compound	symmetry	system	method	remark	result	expt.
Sr2ScAuO6	Fm-3m	-	PBEsol	doubtful	hole effective mass (harmonic mean over directions) 2.174 m_e	-
MoVPt2Se8	P2/m	-	GAM	-	density of states within about 0.4 eV of the Fermi energy 0.527 states/eV per atom; spin polarization near EF 50.87 %; max. atomic spin moment ms 1.719 Bohr magnetons	-
BeSe2	Pa-3	at 2 GPa	PBEsol+D3	-	enthalpy relative to the Pnnm phase -43.12 meV/atom	-
Pb2SnHg2S5	R3m	-	HSE06	-	calculated minimum direct band gap 0.839 eV	-
Ta2ZnBr6	C2/m	-	r2SCAN+D3(BJ)	-	density of states within about 0.2 eV of the Fermi energy 0.254 states/eV per atom	-
TaNi6Sb	P4/mmm	-	PBEsol	-	mass per unit volume 11.13 g/cm3; average nearest-neighbor distance ⟨dNN⟩ 2.549 Å; lattice parameter a 3.652 Å; unit-cell parameter c 7.324 Å; average nearest-neighbor distance at the 12-coordinate Ni site 2.585 Å	-
CsCl-type MgO	-	-	rigid-ion Morse (force field)	-	cell volume per atom 9.0 Å3/atom	MgO (Fm-3m): volume = 9.33 Å³/atom (diffraction)
Ga2Bi2Te5	P-3m1	-	MACE-MPA-0 (machine-learned potential)	doubtful: it includes the strain energy of another functional's geometry	heat of formation -0.26 eV per atom	-